* niobium sulfide (NbS₂) (R3̄m, #166): PBEsol+DMFT largest lasting moment of a d shell in the paramagnet 0.133 μB, largest instantaneous moment of a d shell 1.674 μB, mass enhancement of the quasiparticles 1.108
* V₅Pd intermetallic (P4/mmm, #123): LDA density of states within about 0.4 eV of the Fermi level 1.208 states/eV per atom
* ScSeF (P4/nmm, #129): HSE06 calculated band gap 1.31 eV
* cesium lutetium scandium telluride (Cs₂LuScTe₄) (R3̄m, #166), (2+2) SL: HSE06 mean electron mass 0.63 m_e
* CoRhIn4 (Pmmm), 2 + 2 superlattice: vdW-DF-cx energy of formation -0.09 eV/atom
* VPt₄ intermetallic (I4/m, #87): PBEsol energy of formation -0.37 eV/atom
* TaIr₃ intermetallic (P6₃/mmc, #194): r2SCAN density 21.13 g/cm³, mean distance to the nearest neighbour 2.740 Å, lattice constant a 5.549 Å, lattice constant c 4.465 Å, mean distance from Ta to its 12 nearest neighbours 2.768 Å; vs experimental value: TaIr3 (Pm-3m): density = 20.6 g/cm³ (approximate)
* Ag₂ZnCdInGa (Pm, #6), (2+2) SL: HSE06 (remark: doubtful: the cells may differ in a second way, such as a distortion that only some of them made, so their differences needn't come from the stated change) energy of formation 0.01 eV/atom
* Ag₂SnAsSe₂S₂ (P1, #1), (1+1) SL: HSE06 (remark: doubtful: it includes the strain energy of another functional's geometry) energy of formation -0.15 eV/atom
* AgGaSeS (Pmm2), 1 + 1 superlattice: r2SCAN calculated band gap 0.54 eV; vs experimental value: AgGaSeS (alloy, I-42d): band gap = 2.33 eV (nanostructure, UV-vis absorption edge extrapolation)
* NbSeSH (R3m, #160), (1+1) SL: r²SCAN+D3(BJ) volume 15.8 Å³/atom
* AlGa (Amm2), 3 + 3 superlattice: r2SCAN density 4.557 g/cm³, mean distance to the nearest neighbour 2.716 Å, lattice constant a 9.007 Å, lattice constant b 2.807 Å, lattice constant c 8.363 Å, mean distance from Ga to its 8 nearest neighbours 2.806 Å
* SrCaGe₂O₆ (P4/mmm, #123), (1+1) SL: PBEsol energy of formation -2.30 eV/atom
* barium strontium gold silicide (BaSrAu₂Si₂) (P6̄m2, #187), (1+1) SL: r²SCAN+D3(BJ) density of states within about 0.4 eV of the Fermi level 0.566 states/eV per atom
* rock-salt SnTe (Fm3̄m, #225): HSE06 volume 32.2 Å³/atom; vs experimental value: volume = 31.55 Å³/atom (diffraction)
* NbRuIrCu (Pmmm): PBEsol density of states within about 0.4 eV of the Fermi level 0.751 states/eV per atom